Relaxed structures from a DFT study of C on Mo's site in MoTe2 (P63/mmc)

They can include metastable forms and reference structures, such as a clean host or a free molecule. Learned potentials proposed many of the starting structures, and made any amorphous part.

A periodic cell (CMo17Te36, charge -1, net moment 3 μB), relaxed in DD-RSH-CAM with forces of up to 0.19 eV/Å left:
54
Lattice="10.6266 0 0 5.3133 9.2029 0 0 0 14.1809" pbc="T T T"
Te 12.364 7.253 1.632
Te 5.325 1.003 1.677
Te 8.911 7.263 1.651
Te 1.753 1.088 1.811
Te 8.888 1.114 1.818
Te 3.463 4.06 1.819
Te 7.139 4.069 1.808
Te 5.321 7.073 1.807
Te 10.605 4.188 1.912
Mo 3.632 1.937 3.545
Mo 6.987 1.957 3.545
Mo 5.303 5.013 3.545
Mo 8.788 5.393 3.544
Mo 12.418 5.397 3.544
Mo 7.229 8.188 3.544
Mo 10.647 8.232 3.545
Mo 14.016 8.173 3.546
C 5.31 8.604 3.551
Te 10.604 4.188 5.175
Te 1.751 1.088 5.278
Te 8.885 1.113 5.275
Te 3.462 4.06 5.269
Te 7.141 4.069 5.28
Te 5.321 7.07 5.284
Te 5.325 1.002 5.413
Te 8.911 7.262 5.437
Te 12.363 7.251 5.458
Te 3.537 2.079 8.855
Te 7.085 2.079 8.855
Te 10.625 2.082 8.862
Te 5.309 5.145 8.862
Te 8.852 5.146 8.854
Te 12.394 5.144 8.852
Te 7.078 8.216 8.856
Te 10.626 8.216 8.872
Te 14.172 8.219 8.855
Mo 1.777 1.059 10.636
Mo 5.316 1.072 10.638
Mo 8.856 1.06 10.636
Mo 3.537 4.125 10.636
Mo 7.091 4.126 10.636
Mo 10.628 4.138 10.635
Mo 5.315 7.199 10.636
Mo 8.849 7.191 10.636
Mo 12.412 7.189 10.635
Te 3.537 2.078 12.419
Te 7.088 2.078 12.419
Te 10.625 2.083 12.409
Te 5.309 5.145 12.41
Te 8.852 5.145 12.418
Te 12.394 5.144 12.418
Te 7.079 8.215 12.415
Te 10.627 8.212 12.401
Te 14.171 8.217 12.415

A periodic cell (CMo17Te36, charge +1, net moment 3 μB), relaxed in DD-RSH-CAM with forces of up to 0.23 eV/Å left:
54
Lattice="10.6266 0 0 5.3133 9.2029 0 0 0 14.1809" pbc="T T T"
Te 8.918 7.277 1.628
Te 12.36 7.25 1.633
Te 5.321 1.011 1.683
Te 1.778 1.027 1.808
Te 3.451 4.055 1.804
Te 7.128 4.085 1.796
Te 5.308 7.049 1.795
Te 8.979 1.163 1.897
Te 10.552 4.226 1.925
Mo 3.587 1.951 3.545
Mo 6.993 1.986 3.544
Mo 5.285 4.995 3.545
Mo 8.773 5.423 3.545
Mo 12.392 5.353 3.548
Mo 7.236 8.159 3.545
Mo 10.651 8.23 3.546
Mo 14.023 8.164 3.545
C 5.321 8.538 3.547
Te 8.982 1.167 5.19
Te 10.552 4.221 5.163
Te 1.781 1.023 5.285
Te 3.452 4.053 5.289
Te 7.13 4.081 5.293
Te 5.309 7.048 5.295
Te 5.323 1.011 5.407
Te 8.918 7.276 5.463
Te 12.362 7.253 5.459
Te 3.536 2.078 8.859
Te 7.086 2.08 8.86
Te 10.624 2.082 8.862
Te 5.309 5.146 8.861
Te 8.852 5.147 8.86
Te 12.392 5.146 8.858
Te 7.078 8.215 8.862
Te 10.627 8.218 8.873
Te 14.173 8.219 8.86
Mo 1.772 1.062 10.636
Mo 5.316 1.071 10.636
Mo 8.861 1.064 10.636
Mo 3.539 4.128 10.635
Mo 7.088 4.13 10.636
Mo 10.628 4.133 10.634
Mo 5.315 7.196 10.636
Mo 8.853 7.195 10.636
Mo 12.409 7.194 10.636
Te 3.536 2.079 12.413
Te 7.087 2.08 12.412
Te 10.625 2.084 12.409
Te 5.308 5.146 12.409
Te 8.852 5.147 12.412
Te 12.392 5.145 12.412
Te 7.078 8.215 12.409
Te 10.627 8.217 12.401
Te 14.172 8.219 12.411
